Comparing methods with experiment: lattice constant c

gamma-Ag3SI. Calculations give 8.586 Å with PBE and 8.547 Å with r²SCAN. In the lab it is 8.456 Å (diffraction) and 8.43 Å (diffraction).

SrZn11 (I41/amd). Calculations give 6.815 Å with r²SCAN. Experiment gives 6.899 Å (298 K, diffraction).

LuMn6Ge6 (P6/mmm). Calculations give 8.1 Å with PBE. Experiment gives 8.129 Å (diffraction).

LuTe2 (P4/nmm). Calculations give 8.708 Å with r²SCAN and 8.585 Å with PBEsol. Measurements give 8.807 Å (Cu2Sb type).